Computed values

Task: estimate the HSE06 result for Cu2WTe4 (space group I-42m).
Answer: calculated VBM–CBM gap 1.18 eV

Q: What does HSE06 give for Zn2Sb3As (space group P21/c)?
A: The calculated VBM–CBM gap is 0.87 eV.

Q: What does r2SCAN give for ZnNb$_2$Zr$_2$ (space group I4/mmm)?
A: The net spin moment is 0.00 Bohr magnetons per atom.

Task: estimate the r2SCAN result for ZrHf$_2$MgN$_4$ (space group P4/mmm).
Answer: reflectance contrast between polarisations at 633 nm 13 points, ⟨ε$_2$^inter⟩ (λ = 800–2500 nm) 0.5, mean absorption cross section per unit volume of a small sphere in water at wavelengths from 700 to 1350 nm 6.4 μm² per μm³ and mean absorption cross section per unit volume of a small sphere in water at wavelengths from 400 to 700 nm 44.0 μm² per μm³

Q: What does r2SCAN give for WNiN$_2$ (space group P6$_3$/mmc)?
A: The net spin moment is 0.00 Bohr magnetons per atom.

Q: What does r2SCAN give for Cr4C3N (space group Pmm2)?
A: The volume is 8.1 A^3/atom.

Task: estimate the r2SCAN result for Ag$_3$Pd$_2$Hf (space group P4/mmm).
Answer: r2SCAN resistivity of a square wire of width 8 nm at 300 K 19.4 μΩ·cm

Q: What does revTPSS give for Ti$_2$InO$_5$ (space group C2/m)?
A: The calculated direct gap E$_g$^dir is 1.87 eV.

Task: estimate the r2SCAN result for Hf$_2$MgN$_3$ (space group Immm).
Answer: minimum plasma energy over polarizations 4.59 eV, median-to-maximum ratio of the plasma frequencies along the three principal axes 0.88, flat-surface solar absorptance 44 %, daylight transmittance at a film thickness of 10 nm 76 %, plasmonic figure of merit −ε′/ε″ at 633 nm 0.00 and optical reflectance for 633 nm light 39 %

Q: What does r2SCAN give for CuCoVO$_5$H (space group P2$_1$2$_1$2$_1$)?
A: The B$_0$ is 82 GPa.

Task: estimate the HSE06 result for BN (space group F$\bar{4}$3m).
Answer: calculated direct gap E$_g$^dir 10.61 eV
Experimentally, BN (hexagonal (h-BN), P63/mmc) has a smallest direct gap of 6.4 eV (film, 300 K, photocurrent spectroscopy).

Q: What does r2SCAN give for MoNb$_3$B$_8$ (space group P6/mmm)?
A: The volume is 9.1 A^3/atom.

Task: estimate the r2SCAN result for Al$_2$Ag$_6$Ba (space group C2/m).
Answer: formation energy per atom -0.10 eV per atom

Q: What does rev-vdW-DF2 give for ZrMoTeSeS2 (space group P-3m1)?
A: The crystal density is 5.60 g/cm^3, the energy above the lowest-energy combination of other phases is 46 meV/atom and the DOS at E$_F$ is 0.10 per eV per atom.

Task: estimate the r2SCAN result for the (100) surface of Ti5O9(SO3) (space group P-1).
Answer: E$_{surf}$ 0.03 J/m^2

Task: estimate the r2SCAN+rVV10 result for a (111)-oriented Al$_2$GaMg surface (space group P4/mmm).
Answer: E$_{surf}$ 0.87 J/m^2